DFT results

formula	symmetry	functional	remark	result	measured
monoclinic In2AlGaP4	No. 8	PET-MAD-S 1.6 (machine-learned potential)	-	VRH shear modulus G 38.68 GPa; Young's modulus (Voigt–Reuss–Hill average) 98.27 GPa; mixing enthalpy with respect to Cm InGaP2 and Cm InAlP2 0.258 meV/atom; Poisson's ratio (Hill) 0.270; theoretical Vickers hardness (Hv, empirical model) 5.841 GPa; polycrystalline longitudinal sound velocity 5.485 km s⁻¹	-
Al5AsSbP3	Pm	PET-OMAD-S (machine-learned potential)	-	VRH shear modulus G 35.82 GPa; Young's modulus (Voigt–Reuss–Hill average) 92.03 GPa; highest phonon frequency at q = 0 for the cell used in the calculation 445.5 1/cm; mixing enthalpy with respect to R3m Al5AsSb4 and R3m Al5AsP4 26.37 meV/atom	-
trigonal HfZr2CN2	No. 164	PET-OMat-S (machine-learned potential)	-	VRH shear modulus G 148.5 GPa; Young's modulus (Voigt–Reuss–Hill average) 366.4 GPa; elastic stiffness constant C11 427.5 GPa; elastic stiffness constant C12 128.6 GPa; elastic stiffness constant C13 138.8 GPa; elastic stiffness constant C33 394.7 GPa	-
HgZnSe2	P63mc	Stillinger-Weber (force field)	-	VRH shear modulus G 22.50 GPa; Young's modulus (Voigt–Reuss–Hill average) 59.88 GPa; elastic stiffness constant C11 100.4 GPa; elastic stiffness constant C12 47.18 GPa; elastic stiffness constant C13 38.56 GPa; elastic stiffness constant C33 84.46 GPa	-
cubic LuSc3Au4Sn4	No. 215	PBE	-	VRH shear modulus G 43.38 GPa; Young's modulus (Voigt–Reuss–Hill average) 111.8 GPa; highest phonon frequency at q = 0 for the cell used in the calculation 213.1 1/cm; mixing enthalpy with respect to F-43m ScAuSn and F-43m LuAuSn 2.574 meV/atom; Poisson's ratio (Hill) 0.289; polycrystalline longitudinal sound velocity 3.964 km s⁻¹	-
diamond cubic Si	Fd-3m	r2SCAN	-	VRH shear modulus G 68.53 GPa; Young's modulus (Voigt–Reuss–Hill average) 166.4 GPa; elastic stiffness constant C11 167.7 GPa; elastic stiffness constant C12 61.55 GPa; elastic stiffness constant C44 81.32 GPa; Poisson's ratio (Hill) 0.214	shear modulus = 64.1 GPa, Young's modulus = 160 GPa (roughly), C11 = 165.7 GPa (cubic, single crystal), C12 = 64 GPa (single crystal, 300 K), C44 = 79.6 GPa (cubic, single crystal, 298 K), Poisson's ratio = 0.22 (298 K)
orthorhombic Fe2GaN3	No. 44	PET-OMat-S (machine-learned potential)	-	VRH shear modulus G 62.81 GPa; Young's modulus (Voigt–Reuss–Hill average) 168.8 GPa; Poisson's ratio (Hill) 0.344; polycrystalline longitudinal sound velocity 6.651 km s⁻¹; transverse wave speed cT in a polycrystalline solid 3.245 km s⁻¹; Debye temperature from elastic constants 497.7 K	-
BiSb3Se4Te2	Pm	PET-OMAD-S+D3(BJ) (machine-learned potential)	-	VRH shear modulus G 22.30 GPa; Young's modulus (Voigt–Reuss–Hill average) 57.84 GPa; Poisson's ratio (Hill) 0.297	-
tetragonal LaSi2NbO8	No. 119	r2SCAN	-	VRH shear modulus G 69.45 GPa; Young's modulus (Voigt–Reuss–Hill average) 185.6 GPa; elastic stiffness constant C11 341.4 GPa; elastic stiffness constant C12 51.25 GPa; elastic stiffness constant C13 126.1 GPa; elastic stiffness constant C33 449.3 GPa	-
PtNi4Al5	P4/mmm	PET-OMat-S (machine-learned potential)	-	VRH shear modulus G 61.62 GPa; Young's modulus (Voigt–Reuss–Hill average) 164.2 GPa; elastic stiffness constant C11 198.1 GPa; elastic stiffness constant C12 142.8 GPa; elastic stiffness constant C13 146.5 GPa; elastic stiffness constant C33 202.3 GPa	PtNi4Al5 (alloy, Pm-3m): Young's modulus = 184 GPa (scanning acoustic microscopy and depth-sensing indentation)
zincblende CdSe	-	LDA	-	VRH shear modulus G 16.50 GPa; Young's modulus (Voigt–Reuss–Hill average) 45.08 GPa; elastic stiffness constant C11 68.96 GPa; elastic stiffness constant C12 49.74 GPa; elastic stiffness constant C44 23.70 GPa	CdSe (F-43m): Young's modulus = 53 GPa (film, on GaSb (211)B substrate, nanoindentation); CdSe (P63mc): shear modulus = 15.3 GPa
monoclinic InAlPSb	No. 6	LDA	-	VRH shear modulus G 30.60 GPa; Young's modulus (Voigt–Reuss–Hill average) 78.93 GPa	-
3C-SiC	-	LDA	-	VRH shear modulus G 192.3 GPa; Young's modulus (Voigt–Reuss–Hill average) 451.7 GPa; elastic stiffness constant C11 403.8 GPa; elastic stiffness constant C12 144.9 GPa; elastic stiffness constant C44 250.8 GPa; Poisson's ratio (Hill) 0.174	shear modulus = 168.3 GPa (β, cubic), Young's modulus = 390 GPa (β, zincblende, approximate), C11 = 390 GPa (cubic), C12 = 146 GPa (β (zincblende)), C44 = 256 GPa (zinc blende (3C, beta), quoted earlier experiment), Poisson's ratio = 0.14 (3C (β))
triclinic Mg4Sn2SiGeN8	No. 1	SevenNet-0 (machine-learned potential)	-	VRH shear modulus G 69.33 GPa; Young's modulus (Voigt–Reuss–Hill average) 178.0 GPa; highest phonon frequency at q = 0 for the cell used in the calculation 780.4 1/cm; mixing enthalpy with respect to Pc Mg2SnGeN4 and Pc Mg2SnSiN4 2.130 meV/atom; Poisson's ratio (Hill) 0.284; polycrystalline longitudinal sound velocity 7.213 km s⁻¹	-
orthorhombic MnRuP2	No. 26	MACE-MPA-0 (machine-learned potential)	-	VRH shear modulus G 121.4 GPa; Young's modulus (Voigt–Reuss–Hill average) 304.5 GPa; Poisson's ratio (Hill) 0.254; polycrystalline longitudinal sound velocity 7.094 km s⁻¹; transverse wave speed cT in a polycrystalline solid 4.074 km s⁻¹; Debye temperature from elastic constants 582.5 K	-
orthorhombic Co2Pt3CuAl6	No. 25	PET-OMat-S (machine-learned potential)	-	VRH shear modulus G 56.46 GPa; Young's modulus (Voigt–Reuss–Hill average) 152.1 GPa; highest phonon frequency at q = 0 for the cell used in the calculation 353.1 1/cm	-
Co4HfZrSi4	C2/m	PET-OMat-S (machine-learned potential)	-	VRH shear modulus G 98.94 GPa; Young's modulus (Voigt–Reuss–Hill average) 250.8 GPa; Poisson's ratio (Hill) 0.268; polycrystalline longitudinal sound velocity 6.395 km s⁻¹; transverse wave speed cT in a polycrystalline solid 3.603 km s⁻¹; Debye temperature from elastic constants 501.7 K	-
cubic ordered Al0.75In0.25N	No. 215	MACE-MPA-0 (machine-learned potential)	-	VRH shear modulus G 98.87 GPa; Young's modulus (Voigt–Reuss–Hill average) 251.9 GPa; mixing enthalpy with respect to F-43m InN and F-43m AlN 46.20 meV/atom; Poisson's ratio (Hill) 0.274; theoretical Vickers hardness (Hv, empirical model) 14.93 GPa; polycrystalline longitudinal sound velocity 8.470 km s⁻¹	-
orthorhombic IrNiGe2	No. 31	MACE-MPA-0 (machine-learned potential)	-	VRH shear modulus G 61.14 GPa; Young's modulus (Voigt–Reuss–Hill average) 161.5 GPa	-
monoclinic Ge7Si5	No. 8	PBEsol	-	VRH shear modulus G 52.37 GPa; Young's modulus (Voigt–Reuss–Hill average) 128.9 GPa; Poisson's ratio (Hill) 0.230; theoretical Vickers hardness (Hv, empirical model) 7.909 GPa	-
monoclinic SeS	No. 5	PBE+D3(BJ)	-	VRH shear modulus G 12.36 GPa; Young's modulus (Voigt–Reuss–Hill average) 30.81 GPa; Poisson's ratio (Hill) 0.246; polycrystalline longitudinal sound velocity 3.084 km s⁻¹; transverse wave speed cT in a polycrystalline solid 1.789 km s⁻¹; Debye temperature from elastic constants 205.3 K	-
ZnSnO3	C2/m	LDA	-	VRH shear modulus G 48.67 GPa; Young's modulus (Voigt–Reuss–Hill average) 130.9 GPa	-
orthorhombic Ga8PN5As2	No. 44	MACE-MPA-0 (machine-learned potential)	-	VRH shear modulus G 31.32 GPa; Young's modulus (Voigt–Reuss–Hill average) 82.32 GPa; highest phonon frequency at q = 0 for the cell used in the calculation 393.3 1/cm; mixing enthalpy with respect to Amm2 Ga4P3As and Amm2 Ga4N3As 56.21 meV/atom	-
monoclinic In4P2AsSb	No. 8	PBEsol	doubtful	VRH shear modulus G 26.55 GPa; Young's modulus (Voigt–Reuss–Hill average) 68.75 GPa; Poisson's ratio (Hill) 0.295; theoretical Vickers hardness (Hv, empirical model) 4.009 GPa; polycrystalline longitudinal sound velocity 4.162 km s⁻¹; transverse wave speed cT in a polycrystalline solid 2.244 km s⁻¹	-